DFT results

According to rev-vdW-DF2, rhombohedral C (R-3m, rhombohedral) (-1.6% biaxial strain in the (0001) plane) has a strain component in the direction normal to (0001) of -0.431 %.
At the GGA-PBE level, orthorhombic CuZnSe2 (Pmc21, orthorhombic) shows a volume per atom of 22.2 Å³/atom.
At the GGA-PBEsol level, tetragonal ordered Hf0.5Zr0.5O2 (P-4m2, tetragonal) shows a volume per atom of 10.9 Å³/atom.
At the rev-vdW-DF2 level, trigonal Pb2Si4C5Ge (P3m1, trigonal) shows an electronic density of states near the Fermi level (within about 0.4 eV) of 0.155 states/eV per atom.
At the GGA-PBEsol level, tetragonal ordered W0.75Mo0.25O3 (I4mm, tetragonal) (at 3 GPa) shows an a of 7.496 Å, a c-axis lattice parameter of 7.801 Å, a ρ of 6.361 g/cm3, a mean NN distance of 1.822 Å, a minimum first-shell distance around Mo of 1.734 Å and a d_max from Mo to its first coordination shell of 1.885 Å.
At the GGA-PBEsol level, orthorhombic NiAl2 (Immm, orthorhombic) (-1.6% biaxial strain in the (001) plane) shows a volume per atom of 13.1 Å³/atom.
According to GGA-PBEsol, tetragonal MnFeNi (I4mm, tetragonal) (+2.25% uniaxial strain along [001], other dimensions held) (remark: not the ground state) has a magnetic moment of 1.28 μ_B/atom.
According to GGA-PBE, orthorhombic ZrWS2 (Pmm2, orthorhombic) (-2% uniaxial strain along [010]) has a volume per atom of 15.9 Å³/atom.
According to AM05, monoclinic HfTi2VO8 (P2, monoclinic) has a largest atomic spin magnetic moment of 0.709 Bohr magnetons.
At the GGA-PBEsol level, cubic PtGe (P213, cubic) shows a formation energy per atom of -0.33 eV/atom. Experiment gives PtGe (Pnma) a formation enthalpy of -91 kJ/mol, or -0.47 eV per atom (by direct synthesis calorimetry).
According to PET-OMat-S (machine-learned potential), trigonal Sn3Ge2Pb (P3m1, trigonal) has a G_Hill of 16.24 GPa, an E_VRH of 42.38 GPa, an elastic modulus C11 of 57.73 GPa, an elastic modulus C12 of 25.95 GPa, an elastic modulus C13 of 23.45 GPa and an elastic modulus C33 of 65.18 GPa.
At the optB86b-vdW level, rhombohedral CdCuO2 (R3m, rhombohedral) shows a magnetic moment of 0.00 μ_B/atom.
According to GGA-PBE, cubic ordered K0.5Rb0.5MnF3 (Fm-3m, cubic) has an a of 8.523 Å, a ρ of 3.738 g/cm3 and a mean NN distance of 2.307 Å.
According to HSE06@PBE, cubic CsO4Cl (-0.5% uniaxial strain along [110]) has a calculated E_g (direct) of 7.218 eV.
According to GGA-PBEsol, orthorhombic ordered Na0.5Li0.5FeF3 (Amm2, orthorhombic) (+1% uniaxial strain along [001]) has a volume per atom of 10.7 Å³/atom.
At the GGA-PBEsol level, tetragonal Cs2SnPbI6 (P4/mmm, tetragonal) (remark: without LO-TO splitting) shows a highest Γ-point phonon frequency of 121 cm^-1.
At the Stillinger-Weber (force field) level, monoclinic ordered Hg0.125Zn0.875Te (Pm, monoclinic) (-1.5% biaxial strain in the (010) plane) shows an E(ε) − E(0) of 3.463 meV atom⁻¹ and a ⟨σ_∥⟩ (tension positive) of -1.304 GPa.
According to PET-OMAD-S (machine-learned potential), Al2PSb (P-4m2) (+2.4% shear strain between [110] and [001]) has a wavenumber of the lowest-lying optical phonon at the Brillouin zone centre (negative if imaginary) of 92.42 cm^-1.
At the HSE level, tetragonal SnCSi14 (P-42m, tetragonal) shows a calculated E_g (direct) of 0.669 eV.
At the GGA-PBEsol level, cubic CsPbBr3 (Pm-3m) (+1.5% shear strain between [001] and [110]) shows a m_h* (harmonic average over directions) of 0.137 m_e, an E(ε) − E(0) of 0.114 meV atom⁻¹ and a tangential stress of 0.059 GPa. Experimentally, unstrained CsPbBr3 (Pnma) has a hole mass of 0.24 m_e (single crystal, angle-resolved photoelectron spectroscopy).
According to GGA-PBE, monoclinic YSc2InN4 (P2/m, monoclinic) (+2.25% biaxial strain in the (001) plane, other dimensions held) has a calculated energy gap of 0.78 eV.
According to optB86b-vdW, Fe3TlSe3 (P63/m) (spins ferromagnetic) has a magnetic moment of 0.86 μ_B/atom.
At the SCAN level, trigonal WZrSe3Te (P3m1, trigonal) (remark: doubtful: it includes the strain energy of another functional's geometry) shows a formation energy per atom of -0.75 eV/atom.
At the GGA-PBEsol level, monoclinic ZrTa5C6 (P2/m, monoclinic) (-2% biaxial strain in the (001) plane) shows a volume per atom of 10.9 Å³/atom.
According to GFN1-xTB (tight binding), 3C-SiC (F-43m, cubic) has a total-energy difference E − E_Cm of -683.9 meV atom⁻¹.
At the MACE-MPA-0 (machine-learned potential) level, tetragonal NaInClI (P4/mmm, tetragonal) shows a volume per atom of 36.4 Å³/atom.
According to HSE06@PBE, Na3LiZn2S4 (Imm2) has a calculated E_g (direct) of 2.624 eV.
According to PBE+D3, InBNP (P3m1) (-2.4% biaxial strain in the (0001) plane) has an E(ε) − E(0) of 15.51 meV atom⁻¹ and a ⟨σ_∥⟩ (tension positive) of -7.774 GPa.
According to LDA, trigonal In3P2As (P3m1, trigonal) has an a of 4.171 Å, a c-axis lattice parameter of 10.22 Å, a ρ of 5.189 g/cm3 and a mean NN distance of 2.539 Å.
According to PBE0@PBE, AuLi5Cl6 (R3) (+1.2% uniaxial strain along [0001]) has a calculated energy gap of 4.79 eV.
At the GGA-PBEsol level, tetragonal RbZrFeAs2 (I-4m2, tetragonal) (no spin) shows a volume per atom of 23.5 Å³/atom.
At the PET-OMAD-S (machine-learned potential) level, PdZnPb8 (C222) shows a volume per atom of 27.6 Å³/atom.